Compound	Symmetry	System	Method	Remark	Result	lab value
ZrAg4	-	(001) film, about 14 Å thick ({110} on the underlying cubic axes), with Cu for the outermost Ag	HSE12+SOC	-	density of states within about 0.2 eV of the Fermi energy 0.357 states/eV per atom	-
Ni1 O4 W1	C2/m, No. 12	Ga dopant on a Ni site (site 2 of 2), 1 in 4	LDA+U	-	total magnetic moment per cell 5 μ_B; largest local spin magnetic moment μ_spin 1.644 μ_B	-
Ge2 Ni1 Sr2	C2/m, No. 12	-	PET-OMAD-S (machine-learned potential)	-	volume 23 A^3/atom	-
In1 Sb2 Te4	R-3m, No. 166	-	r2SCAN+D3(BJ)	-	density of states within about 0.2 eV of the Fermi energy 0.421 states/eV per atom	-
Ag2 La1 Zn1 (11-20)	R-3m, No. 166	11.4 Å film	DFT (PBEsol)	-	work function Φ 3.7 eV	-
Hf1 Mg1 Ni1 Zn1 (1 1 0)	F-43m, No. 216	4.4 Å film	HISS+SOC	-	work function Φ 4.1 eV	-
Ta4CuGa	P4/mcc	neutral Cu-on-Ga antisite, 24-atom cell, from the pure elements	DFT (PBEsol)	-	energy of formation 0.8 eV	-
Ga1 Hf2 Mn3	P63/mmc, No. 194	-	DFT (PBEsol)	-	lowest Γ-point phonon frequency excluding acoustic modes (imaginary reported as negative) 77.92 cm-1	-
Bi2 Te3	R3m, No. 160	two-dimensional (2D) nanosheet, 1 layer	HISS	-	valence band maximum below the vacuum level 5.9 eV	Bi2 Te3 (R-3m): ionisation energy = 5.3 eV (photoemission threshold)
Pt3 S2 Se2 Te2	C2/m, No. 12	neutral Pt interstitial, 27-atom cell, from the pure elements	r2SCAN+D3(BJ)	-	energy of formation 1.3 eV	-
Y2RhSi2	P4/mbm	(100) surface, 6.5 Å film	N12	-	density of states within about 0.2 eV of the Fermi energy 0.872 states/eV per atom	-
Li2AgMnCl6	P1	neutral Cl interstitial, 30-atom cell	r2SCAN meta-GGA	-	displacement d_max of the most displaced host atom 1.920 Å	-
stannite-type Cu2ZnSnSe4	-	W dopant on a Sn site, 1 in 4	DFT (PBEsol)	doubtful: the moment doesn't fit the electron count, so bands are partly filled on this k-mesh	total magnetic moment per cell 1.259 μ_B; largest local spin magnetic moment μ_spin 0.751 μ_B	-
At6 Rb2 Te1 (1 0 1)	I4/m, No. 87	20.2 Å film	MS1	-	valence band maximum below the vacuum level 5.5 eV	-
Au8 Sn1 (1 1 0)	I4/mmm, No. 139	12.5 Å film	HSE06 hybrid DFT	-	work function Φ 4.9 eV	-
Ca2 Cu1 Fe1 O3 S1	P4/nmm, No. 129	-	HSE06 hybrid DFT	-	largest local spin magnetic moment μ_spin 4.026 μ_B	Ca2 Cu1 Fe1 O3 S1 (P-42m): ordered moment = 3.78 μB (for Fe, 8 K, neutron powder diffraction)
Ge1 N2 Sc3	P63/mmc, No. 194	neutral N interstitial, 36-atom cell, from the pure elements	DFT-LDA	doubtful: it includes the strain energy of another functional's geometry	energy of formation -0.8 eV	-
Al1 Cs1 Te2 (1 0 0)	C2/c, No. 15	11.1 Å film	MS0	-	electron affinity 2.5 eV	-
Ba5Co5O14	P-3m1	La substituting for Ba (6-fold site), 1 in 5	r2SCAN+rVV10	-	energy of substitution -2.0 eV	-
Ti2Ru3Al	P4/mmm	(110) surface, 8.6 Å film	r2SCAN meta-GGA	-	density of states within about 0.2 eV of the Fermi energy 0.633 states/eV per atom	-
Al5 Ga1 N6	Amm2, No. 38	neutral vacancy on the Ga sublattice, 48-atom cell, from the pure elements	SCAN+rVV10	doubtful: it includes the strain energy of another functional's geometry	energy of formation 6.0 eV	-
AgCuAl4	P3m1	(11-20) surface, 7.1 Å film	HSE06 hybrid DFT	doubtful: it includes the strain energy of another functional's geometry	surface energy 1.0 J/m²	-
C2 Ge2 Si3	Cm, No. 8	neutral C-on-Ge antisite (site 1 of 4), 42-atom cell	HSE06 hybrid DFT	-	density of states within about 0.4 eV of the Fermi energy 0.079 states/eV per atom	-
TlAlF4	C2/c	neutral F vacancy (2-fold site), 24-atom cell, from the pure elements	SevenNet-0 (machine-learned potential)	-	energy of formation 5.2 eV	-